First-principles data

Q: What does r2SCAN meta-GGA give for the Ca-Hg-Pb compound Ca2HgPb (Fm-3m) (on the lattice of Ca2HgGe)?
A: The average nearest-neighbor distance is 3.200 Å and the avg. NN distance at the Pb site (8 neighbors) is 3.200 Å.

Task: estimate the DFT (PBEsol) result for the La-Co-Pd compound LaCo3Pd2 (Cmmm).
Answer: atomic volume 15.7 Å³ per atom

Task: estimate the HSE06 hybrid DFT result for the magnesium selenide MgSe2 (R-3m) (+3.6% biaxial strain in the (0001) plane, other dimensions held).
Answer: theoretical energy gap 0.85 eV

Q: What does HSE06 hybrid DFT give for In4NPAs2 (P-42m)?
A: The theoretical energy gap is 0.00 eV.

Q: What does TPSS give for Sr2YS3 (P-3m1) (remark: doubtful: it includes the strain energy of another functional's geometry)?
A: The formation energy from the elements is -2.19 eV/atom.

Experiment gives Ag (Fm-3m) a volume of 16.87 Å³/atom (diffraction).
Q: What does AM05 give for metallic silver (Fm-3m)?
A: The atomic volume is 16.8 Å³ per atom.

Task: estimate the DD-RSH-CAM result for MgAgI3 (R-3).
Answer: theoretical smallest valence-to-conduction band gap at the same k-point 4.623 eV

Q: What does r2SCAN meta-GGA give for the calcium zirconium lead oxide CaZrPbO5 (P-1)?
A: The largest Pb–ligand distance in the first coordination shell is 2.390 Å.

Q: What does DFT (PBEsol) give for the Ba-Ca-Pt-Ga compound BaCaPtGa (R3m)?
A: The density of states N(E) averaged over approximately EF ± 0.2 eV is 0.910 states/eV per atom, the polycrystalline shear modulus in the Voigt-Reuss-Hill approximation is 9.51 GPa, the Young's modulus E in the Hill approximation is 25.05 GPa, the elastic stiffness c11 is 63.95 GPa, the elastic stiffness c12 is 35.97 GPa and the elastic stiffness c13 is 10.75 GPa.

Task: estimate the r2SCAN meta-GGA result for the Ti-Ni-Ag compound Ti4NiAg (Cmmm).
Answer: mass density 6.264 g/cm^3, average nearest-neighbor distance 2.753 Å, lattice parameter a 4.137 Å, unit-cell edge length b 11.05 Å, c-axis lattice parameter 4.154 Å and avg. NN distance at the Ni site (12 neighbors) 2.815 Å

Task: estimate the MACE-MPA-0 (machine-learned potential) result for the Sc-Cr-Mn-Fe compound Sc2CrMn2Fe (C2/m) (remark: without LO-TO splitting).
Answer: highest optical phonon frequency at Γ 300 cm⁻¹

Q: What does r2SCAN meta-GGA give for K2RuClBr5 (I4mm) (remark: doubtful: it relaxed to a cell whose proportions differ from the given one's by over 8%; without LO-TO splitting)?
A: The highest optical phonon frequency at Γ is 318 cm⁻¹.

Task: estimate the AM05 result for the Fe-Co-Sn compound Fe2CoSn (F-43m).
Answer: formation energy from the elements -0.01 eV/atom

Experimentally, PbS0.5Se0.5 (alloy, Fm-3m) has a band gap of 0.33 eV (300 K).
Q: What does DFT-LDA give for ordered PbS0.5Se0.5 (R-3m)?
A: The theoretical energy gap is 0.00 eV.

Q: What does DFT (PBEsol) give for the Mg-Sc-Au compound MgSc2Au (P4/mmm)?
A: The mass density is 6.345 g/cm^3, the average nearest-neighbor distance is 2.950 Å, the lattice parameter a is 3.469 Å, the c-axis lattice parameter is 6.766 Å and the avg. NN distance at the Au site (8 neighbors) is 2.918 Å.

Q: What does rev-vdW-DF2 give for SnInAsSe (P3m1)?
A: The elastic stiffness c33 is 31.02 GPa, the elastic stiffness c44 is 17.89 GPa and the polycrystalline Poisson's ratio ν (Hill average) is 0.253.